DFT results

Within PBEsol, monoclinic NbRu2RhAl2 [P2/m] is found to have a computed bandgap energy of 0.00 eV.

Within PBEsol, tetragonal Pd4Ni [I4/mmm] (-1% [110] uniaxial strain) is found to have a mean transverse strain ε_trans of 0.406 %.

Within r2SCAN, Au2CuSbS4 [I-42m] is found to have an E_form of -0.06 eV per atom.

Within PBEsol, hexagonal YPt6B2 [P6/mmm] is found to have a DOS within ~0.2 eV of EF of 0.290 states/eV per atom, an isotropic shear modulus μ (Hill approximation) of 53.99 GPa, a polycrystalline Young's modulus (Hill) of 148.7 GPa, a C11 of 312.2 GPa, a C12 of 153.8 GPa and a C13 of 113.8 GPa.

Within PBEsol, cubic ordered InSb0.25P0.75 [P-43m] is found to have an E_form of -0.13 eV per atom.

Within WC, tetragonal CdBeZn2O4 [I-42m] is found to have a computed bandgap energy of 1.00 eV.

rhombohedral zinc silicon arsenide [R3m] (+2% (11-20) biaxial strain) was studied in HSE12, where its total energy per atom referenced to zero strain equals 7.296 meV per atom and its average in-plane stress (σxx + σyy)/2 (tensile > 0) equals 2.608 GPa.

trigonal ordered Mg1.5Hg0.5PbS3 [P3m1] (in the unit cell of Mg3Cd2HgS6) was studied in r2SCAN (remark: without LO-TO splitting), where its top zone-centre optical mode equals 412 1/cm.

Within PBEsol, rhombohedral AlLaAg2 [R-3m] is found to have a θD from elastic constants of 219.7 K.

Within r2SCAN+SOC, orthorhombic ScNb2Mo [Immm] is found to have a DOS within ~0.2 eV of EF of 1.236 states/eV per atom and an average band velocity magnitude at EF of 3.548 10⁵ m/s.

tetragonal MgLa3Y2 [P4/mmm] (-0.75% [110] uniaxial strain) was studied in PBEsol, where its lowest Γ-point phonon frequency excluding acoustic modes (imaginary reported as negative) equals 50.00 1/cm.

Within PBEsol, tetragonal ordered GaP0.2As0.8 [I-4m2] is found to have an average volume per atom of 22.1 A^3/atom.

cubic W3Rh [Pm-3m] (in the unit cell of W3Ag) was studied in r2SCAN, where its ⟨dNN⟩ equals 2.822 angstrom and its mean distance d_avg of the 12 nearest atoms from the Rh site equals 2.822 angstrom.

M-type lutetium tantalate (-0.5% [001] uniaxial strain) was studied in optPBE-vdW, where its average volume per atom equals 12.2 A^3/atom. Measurements on unstrained LuTaO4 (P2/c) find a volume of 11.92 Å³/atom (diffraction).

Within r2SCAN, Sr3Al2O6 [I4/mmm] (+0.8% biaxial strain in the (001) plane) is found to have an out-of-plane strain ε⊥ for the (001) orientation of -0.413 %.

Within vdW-DF2, tI16-B2CO (at p = 2.5 GPa) is found to have an average volume per atom of 6.7 A^3/atom.

Within WC, orthorhombic HfWB2 [Amm2] is found to have a DOS within ~0.2 eV of EF of 0.173 states/eV per atom and an average band velocity magnitude at EF of 5.039 10⁵ m/s.

Within PBEsol, monoclinic K3AgBr3I [Cm] is found to have an E_form of -1.41 eV per atom.

orthorhombic Ag2Al [Cmcm] was studied in r2SCAN, where its calculated density equals 8.172 g/cm³, its ⟨dNN⟩ equals 2.781 angstrom, its unit-cell edge length a equals 8.704 angstrom, its b lattice parameter equals 4.925 angstrom, its lattice parameter c equals 4.603 angstrom and its mean distance d_avg of the 12 nearest atoms from the Al site equals 2.845 angstrom. In experiments on Ag2Al (Mg type (hP2), P63/mmc), the density is 8.12 g/cm³.

VCo3Al2 [P4/mmm] (+2.4% uniaxial strain along [001], other dimensions held) was studied in PBEsol, where its lowest Γ-point phonon frequency excluding acoustic modes (imaginary reported as negative) equals 147.4 1/cm.

Within PBEsol, monoclinic TlAlCl2F4 [C2/m] is found to have a θD from elastic constants of 273.3 K.

orthorhombic ordered Al1.5Ga0.5SiO5 [Pnn2] was studied in r2SCAN0, where its computed lowest direct band-gap energy E_dir equals 7.580 eV.

Within PET-OMAD-S (machine-learned potential), orthorhombic RuPdZnGa [Pmmm] is found to have a lowest Γ-point phonon frequency excluding acoustic modes (imaginary reported as negative) of 104.7 1/cm.

Within HSE06, tetragonal SrNiSi [P4/nmm] is found to have a computed bandgap energy of 0.00 eV.